Computed values

Compound  Symmetry  Case  Theory  Remark  Result  experimental value
Zn5S3Se2  R3m  -  PBEsol  -  crystallographic density D_x 4.711 g cm⁻³; mean nearest-neighbor separation 2.350 angstrom; lattice parameter along the a axis 3.868 angstrom; c-axis length 47.41 angstrom; mean distance between the zinc site and the 4 closest atoms 2.370 angstrom  -
PtSTe  P3m1, no. 156  -  r²SCAN+D3(BJ)  -  cell volume per atom 20.8 Å³ per atom  -
In3AlP2As2  Pmm2, no. 25  +1.5% biaxial strain in the (001) plane  HSE06@PBE  -  calculated bandgap energy 0.96 eV  -
hcp tungsten  -  -  PW91  doubtful  average Fermi velocity 5.118 10⁵ m/s  -
WMoS2Se2  -  atomically thin sheet  r²SCAN+rVV10  doubtful  electron affinity χ 3.81 eV  -
CaFe2As2 (Ca122)  I4/mmm, no. 139  on the lattice of BaFe2As2  SCAN  -  electronic DOS in a window of about ±0.2 eV centered on the Fermi energy 0.535 states/eV per atom; spin polarisation near the Fermi level -20.69 %; largest atomic spin magnetic moment 3.003 μB  unstrained CaFe2As2 (I4/mmm): ordered moment 0.8 μB (for Fe)
CoPd  P-6m2, no. 187  -  PBEsol  -  cell volume per atom 12.8 Å³ per atom  -
HfZrNb2O8  P-4m2, no. 115  -  SevenNet-0 (machine-learned potential)  -  cell volume per atom 11.3 Å³ per atom  -
TaCrN2  Imm2, no. 44  -  PET-OMat-S (machine-learned potential)  -  bulk modulus 353 GPa  -
CuIn5Se8  P-42m  -  PBE0  -  calculated bandgap energy 1.76 eV  CuIn5Se8 (P-42m): band gap 1.32 eV (film)
Sr2SnTiO6  Amm2, no. 38  -  r2SCAN  doubtful: it includes the strain energy of another functional's geometry  E_form -2.98 eV per atom  -
C (carbon)  Fd-3m, no. 227  -  LDA  -  calculated bandgap energy 4.31 eV  band gap 5.5 eV (diamond)